Calculated properties

Task: estimate the PBEsol result for Sc2HfPd in P4/mmm (remark: without LO-TO splitting).
Answer: highest zone-center phonon frequency 246 cm⁻¹

Q: What does HSE06 give for Ni₂InBi in P4mm (remark: without LO-TO splitting)?
A: The highest zone-center phonon frequency is 199 cm⁻¹.

Task: estimate the rVV10 result for C₁₆H₆S₆ in C2/c (at 6 GPa) (remark: without LO-TO splitting).
Answer: highest zone-center phonon frequency 3211 cm⁻¹

Q: What does LDA give for CsH in Pm3̄m (+3% biaxial strain in the (111) plane) (remark: without LO-TO splitting)?
A: The highest zone-center phonon frequency is 466 cm⁻¹.

Task: estimate the HSE06 result for Ir₂BC₃ in Fmm2 (remark: without LO-TO splitting).
Answer: highest zone-center phonon frequency 1341 cm⁻¹

Q: What does PET-OMAD-S (machine-learned potential) give for ordered Pb₂SnSe₂.₅Te₀.₅ in P3m1 (remark: without LO-TO splitting)?
A: The highest zone-center phonon frequency is 151 cm⁻¹.

Task: estimate the LDA result for RbInBiH in P3m1 (remark: without LO-TO splitting).
Answer: highest zone-center phonon frequency 1407 cm⁻¹

Task: estimate the PBEsol result for KRhCl₆ in R3̄ (remark: without LO-TO splitting).
Answer: highest zone-center phonon frequency 337 cm⁻¹

Q: What does HSE06 give for ZrRuCoMg in F4̄3m (remark: doubtful: a missing or small moment may come from starting with too little spin, or none; without LO-TO splitting)?
A: The highest zone-center phonon frequency is 314 cm⁻¹.

Task: estimate the r2SCAN result for Rb2CaHgF6 in Fm-3m (remark: without LO-TO splitting).
Answer: highest zone-center phonon frequency 498 cm⁻¹

Q: What does GFN1-xTB (tight binding) give for ordered Si₀.₅Ge₀.₅ in P6̄m2 (remark: without LO-TO splitting)?
A: The highest zone-center phonon frequency is 371 cm⁻¹.
Measurements on Si0.5Ge0.5 (diamond-type random alloy, Fd-3m) find a highest zone-centre phonon of 490 cm⁻¹ (film, 300 K, Raman scattering).

Q: What does rVV10 give for C22H12N2O2S in P-1 (at 1 GPa) (remark: without LO-TO splitting)?
A: The highest zone-center phonon frequency is 3187 cm⁻¹.